DFT results

Sn2ZrS6 (space group P-3m1) | MACE-MPA-0+D3(BJ) (machine-learned potential) | formation energy: -0.9 eV per atom
CsCdF2I (space group Pmmm), -0.5% biaxial strain in the (001) plane | PBE | electron effective mass: 0.37 electron masses
gallium aluminum nitride (Ga₂AlN₃) (space group P3m1), under uniaxial strain of -1.2% in the [11-20] direction | PET-MAD-S 1.6+D3(BJ) (machine-learned potential) | volume: 11 Å³ per atom
2H-silicon carbide, under uniaxial strain of -3% in the [1-100] direction | GFN1-xTB (tight binding) | volume: 11 Å³ per atom; vs experimental value: unstrained SiC (P63mc): volume = 10.34 Å³/atom (diffraction)
Sn2Si3Ge5 (space group Imm2) | PBE | lattice constant a: 4.124 Å | lattice constant b: 20.68 Å | lattice constant c: 5.819 Å | density: 4.582 g/cm³ | mean distance to the nearest neighbour: 2.466 Å | shortest distance from Ge to its first shell of neighbours: 2.414 Å
Ag-Mo compound AgMo₃ (space group Pm-3m) | PET-OMAD-S (machine-learned potential) | volume: 15 Å³ per atom
h-BN (space group P63/mmc) | rSCAN | theoretical band gap: 4.1 eV; vs experimental value: band gap = 5.97 eV (hexagonal, bulk)
Mn-Co-Ni compound MnCoNi₂ (space group Pmmm) | SevenNet-0 (machine-learned potential) | volume: 11 Å³ per atom
strontium scandium tantalum oxide (Sr₂ScTaO₆) (space group Amm2) | PBEsol | theoretical band gap: 1.4 eV
Ga₂O₂Se (space group I4/mmm) | SevenNet-0 (machine-learned potential) | elastic constant C11: 190.4 GPa | elastic constant C12: 138.6 GPa | elastic constant C13: 58.91 GPa | elastic constant C33: 178.9 GPa | elastic constant C44: -25.86 GPa
magnesium zinc tin oxide (MgZnSn₂O₆) (space group R3) | SevenNet-l3i5 (machine-learned potential) | bulk modulus: 141 GPa
GeBiSbTe₄, atomically thin sheet | LDA | ionization energy: 5.3 eV
magnesium cadmium lead oxide (MgCdPb₂O₄) (space group I4mm) | rVV10 | formation energy: -1.4 eV per atom
MoNbGe₂Si₂ (space group F222) | rSCAN | density of states within about 0.2 eV of the Fermi level: 0.426 states/eV per atom
wurtzite indium antimonide (space group P6₃mc) | AM05 | lowest optical phonon at the zone centre (negative if imaginary): 31.20 cm⁻¹
cobalt nickel silicide (Co₄NiSi₁₀) (space group C2/m) | r2SCAN | density of states within about 0.4 eV of the Fermi level: 0.261 states/eV per atom
barium scandium tantalum oxide (Ba₂ScTaO₆) (space group P4/mmm), biaxially strained by +1.5% in the (110) plane | PBE (remark: doubtful) | mean electronic relative permittivity: 5.055 | long-wavelength refractive index (mean over directions): 2.248
HfCo5NiGe6 (space group Cmm2) | PBEsol | density of states within about 0.4 eV of the Fermi level: 0.711 states/eV per atom | spin polarisation near the Fermi level: 1.44 % | largest spin moment on one atom: 0.167 μB
Ge3Si3N8 (space group C2), +2.4% uniaxial strain along [001] | PBEsol | lattice constant a: 9.438 Å | lattice constant b: 6.585 Å | lattice constant c: 6.734 Å | density: 4.682 g/cm³ | mean distance to the nearest neighbour: 1.768 Å | shortest distance from Ge to its first shell of neighbours: 1.835 Å
In₆TeS₂Se₃, atomically thin sheet, biaxial in-plane strain ε = +2.4% | LAK (remark: doubtful) | electron affinity: 4.3 eV
aluminum indium gallium oxide (AlInGa₂O₆) (space group P-3m1), biaxially strained by -0.5% in the (0001) plane | HSE06 | theoretical smallest direct gap: 3.995 eV
manganese platinum germanide (MnPtGe) (space group P4₂/mmc) | PBEsol | magnetic moment: 1.4 μB per atom; vs experimental value: MnPtGe (P-62c): saturation moment per atom = 1.1 μB (powder, 1.8 K, SQUID magnetometry)
In₄Te₂SeS (space group P3m1), 12% unlike-species pairs, P3m1 ordering | PBE+D3(BJ) | formation energy: -0.4 eV per atom
germanium selenide (GeSe), atomically thin sheet, biaxial in-plane strain ε = +1.5% | PBE | electron affinity: 3.8 eV
titanium zinc gallium carbide (Ti₄ZnGaC₂) (space group P-6m2) | PET-OMat-S (machine-learned potential) | lowest optical phonon at the zone centre (negative if imaginary): 76.90 cm⁻¹
galena (lead sulfide) (space group Fm-3m), biaxially strained by +1.5% in the (001) plane | PBE | energy relative to the unstrained cell: 4.616 meV/atom | mean in-plane stress, positive in tension: 1.870 GPa
rock salt niobium nitride | PBEsol | volume: 10 Å³ per atom; vs experimental value: volume = 10.50 Å³/atom (diffraction)
Ga₃P₂As (space group Imm2), under uniaxial strain of +2.4% in the [001] direction | HSE06@PBE | theoretical band gap: 1.7 eV
ordered Mg₀.₂Zn₀.₈O (space group R3m) | r2SCAN | hole mass (harmonic mean over directions): 0.685 m_e
lead titanium ruthenium oxide (Pb₂TiRuO₆) (space group P4/mmm) | LDA | density of states within about 0.2 eV of the Fermi level: 0.408 states/eV per atom | largest spin moment on one atom: 0.000 μB
PbSi₄C₅ (space group R3m), under uniaxial strain of -1% in the [0001] direction | PBE | energy relative to the unstrained cell: 1.627 meV/atom | uniaxial stress, positive in tension: -4.314 GPa
ordered In₀.₇₅Ga₀.₂₅Se (space group Cmmm), under uniaxial strain of +3% in the [001] direction | WC | density of states within about 0.2 eV of the Fermi level: 0.385 states/eV per atom